According to r²SCAN+D4, SbOF (space group Pbcm, no. 57) has an average volume per atom of 16.9 Å³ per atom. Experimentally, SbOF (Pnma) has a volume of 16.62 Å³/atom (diffraction). According to r²SCAN, Zr3Sb (space group Pm-3n, no. 223) has an average volume per atom of 22.1 Å³ per atom. At the r²SCAN level, LuPd2Sb (space group Fm-3m, no. 225) shows an average volume per atom of 18.8 Å³ per atom. At the rev-vdW-DF2 level, Sn2SF2 (space group C2/m) shows an average volume per atom of 20.8 Å³ per atom. According to r²SCAN, AcNi2 (space group I41/amd, no. 141) has an average volume per atom of 20.5 Å³ per atom. At the r²SCAN level, LiB3O5 (space group I-42d) shows an average volume per atom of 12.9 Å³ per atom. When LiB3O5 (Pna21) is measured, the volume is 8.97 Å³/atom (248 K, diffraction). At the r²SCAN+rVV10 level, Pt2Be3 (space group I4/mmm, no. 139) shows an average volume per atom of 10.7 Å³ per atom. At the HSE level, Rb2Ti6O13 (space group C2/m) shows an average volume per atom of 15.5 Å³ per atom. According to r²SCAN, Ti2Ta2O (space group C2/m) has an average volume per atom of 14.6 Å³ per atom. According to r²SCAN+rVV10, CaSn2Br6 (space group P-31m, no. 162) has an average volume per atom of 33.5 Å³ per atom. At the r²SCAN level, Os2O5Cl2 (space group I4/mmm, no. 139) shows an average volume per atom of 16.9 Å³ per atom. At the r²SCAN level, Fe5Co4Si3 (space group P3m1, no. 156) shows an average volume per atom of 10.8 Å³ per atom. At the HSE06+D3 level, SbF3 (space group Cmcm) shows an average volume per atom of 15.0 Å³ per atom. As measured, SbF3 (Ama2) has a volume of 16.76 Å³/atom (diffraction). At the r²SCAN+rVV10 level, NaNbO2 (space group P63/mmc, no. 194) shows an average volume per atom of 10.8 Å³ per atom. Measurements on NaNbO2 (P63/mmc) find a volume of 11.01 Å³/atom (diffraction). According to r²SCAN+rVV10, shandite Rh3Sn2S2 has an average volume per atom of 17.5 Å³ per atom. According to r²SCAN, Sr2Ta2O7 (space group Cmc21, no. 36) has an average volume per atom of 14.0 Å³ per atom. When it is measured, the volume is 13.84 Å³/atom (diffraction).